r2SCAN+U run on CoO2 (space group Ima2) finished: formation energy from the elements = -0.63 eV atom⁻¹
r2SCAN meta-GGA run on NaV3C2O2 (space group P63/mmc) finished: maximum local magnetic moment = 0.92 μ_B, volume magnetization μ0M = 0.00 T, magnitude of the spin polarisation P at the Fermi energy = 0.0 %, energetic preference for ferromagnetism over the lowest-lying alternative ordering = -22 meV per magnetic atom
r2SCAN+rVV10 run on PtMnSe3 (space group C2/m) finished: crystal density = 7.52 g/cm3, cohesive energy = 3.98 eV atom⁻¹
G0W0@r2SCAN, before the exciton run on CdKCl3 (space group Pnma) finished: one-shot GW bandgap before subtracting the exciton binding energy = 6.25 eV
DFT (PBE) run on Na5BrCl4 (space group I4/m) finished: crystal density = 2.33 g/cm3, decomposition energy (negative if stable) = 5 meV per atom, cohesive energy = 3.04 eV atom⁻¹
r2SCAN meta-GGA run on bridgmanite (MgSiO3) (space group Pnma) finished: K0 = 257 GPa [experimental value: bulk modulus 254 GPa (GdFeO3-type perovskite, isothermal, from high-pressure compression)]
r2SCAN+rVV10 run on Rb3CaY3Se7 (space group R3m) finished: formation energy from the elements = -2.05 eV atom⁻¹
r2SCAN+rVV10 run on TaON (space group Pca21) finished: volume = 10.3 Å³ per atom [experimental value: TaON (P21/c): volume 10.76 Å³/atom (diffraction)]
r2SCAN+U run on Fe3O4 (space group P2/m) finished: volume = 10.9 Å³ per atom [experimental value: volume 10.55 Å³/atom (diffraction)]
DFT (PBE) run on SnPdEr (space group Pnma) finished: shear modulus μ = 35.8 GPa, Young modulus = 95 GPa
HSE06 hybrid DFT run on cubic TaRbO3 finished: computed Eg^dir = 3.93 eV, crystal density = 8.00 g/cm3, decomposition energy (negative if stable) = 63 meV per atom
r2SCAN+U, with Eu²⁺ and U = 5 eV run on EuSO3 (space group P21/m) finished: lowest empty 4f level in r2SCAN+U = 12.4 eV, energy position of the topmost occupied 4f state from r²SCAN+U = 1.7 eV
r2SCAN meta-GGA run on ScMgNi4 (space group F-43m) finished: shear modulus μ = 73 GPa, Young modulus = 189 GPa
r2SCANh run on AuLiCl2 (space group R-3m) finished: computed Eg^dir = 4.44 eV, crystal density = 5.31 g/cm3
r2SCAN+U run on AlCrWO6 (space group P42nm) finished: K0 = 236 GPa
r2SCAN+rVV10 run on FeAgI4 (space group I-42m) finished: volume = 37.0 Å³ per atom
DFT (PBE) run on AlNi6Se2 (space group I-4m2) finished: shear modulus μ = 40 GPa, Young modulus = 109 GPa
DFT-LDA run on Cs2HfF6 (space group R-3) finished: formation energy from the elements = -3.61 eV atom⁻¹
r2SCAN meta-GGA run on CsK2Ag3P2 (space group R-3m) finished: total magnetic moment per atom = 0.00 μB per atom
r2SCAN+rVV10 run on WFeCsO5 (space group P31) finished: formation energy from the elements = -2.10 eV atom⁻¹
r2SCAN+rVV10 run on PdCu2Tl2O4 (space group I4/mmm) finished: crystal density = 7.71 g/cm3, decomposition energy (negative if stable) = 150 meV per atom, cohesive energy = 3.80 eV atom⁻¹, electronic density of states at the Fermi level N(EF) = 0.39 per eV per atom
r2SCAN meta-GGA run on Re6HfB3 (space group P63mc) finished: crystal density = 17.78 g/cm3, decomposition energy (negative if stable) = 91 meV per atom, cohesive energy = 7.35 eV atom⁻¹, electronic density of states at the Fermi level N(EF) = 0.47 per eV per atom
r2SCAN+rVV10 run on Be11C4N2 (space group R-3m) finished: crystal density = 2.41 g/cm3, decomposition energy (negative if stable) = 60 meV per atom, cohesive energy = 5.41 eV atom⁻¹
r2SCAN meta-GGA run on W3Os (space group Pm-3n) finished: total magnetic moment per atom = 0.00 μB per atom
r2SCAN meta-GGA run on L12 PtCo3 finished: total magnetic moment per atom = 1.59 μB per atom
r2SCAN meta-GGA run on Be2Ni (space group Fddd) finished: crystal density = 5.00 g/cm3, decomposition energy (negative if stable) = 19 meV per atom, cohesive energy = 4.42 eV atom⁻¹, electronic density of states at the Fermi level N(EF) = 0.24 per eV per atom
r2SCAN meta-GGA run on PdCeGe2 (space group Cmcm) finished: maximum local magnetic moment = 0.98 μ_B, volume magnetization μ0M = 0.00 T, magnitude of the spin polarisation P at the Fermi energy = 0.0 %, energetic preference for ferromagnetism over the lowest-lying alternative ordering = -4 meV per magnetic atom
r2SCAN meta-GGA run on Na2CoMnO4 (space group Imma) finished: maximum local magnetic moment = 2.63 μ_B, volume magnetization μ0M = 0.00 T, energetic preference for ferromagnetism over the lowest-lying alternative ordering = -65 meV per magnetic atom
r2SCAN meta-GGA run on PdZrP (space group P63/mmc) finished: crystal density = 7.53 g/cm3, decomposition energy (negative if stable) = 150 meV per atom, cohesive energy = 5.43 eV atom⁻¹, electronic density of states at the Fermi level N(EF) = 0.68 per eV per atom
r2SCAN+rVV10 run on Sc3Cu2CsTe6 (space group C2/m) finished: computed energy band gap = 0.19 eV
DFT (PBE) run on half-Heusler PdTbSb finished: crystal density = 8.87 g/cm3, decomposition energy (negative if stable) = -147 meV per atom
r2SCAN0 run on Be2CaNaF7 (space group P-1) finished: computed energy band gap = 10.97 eV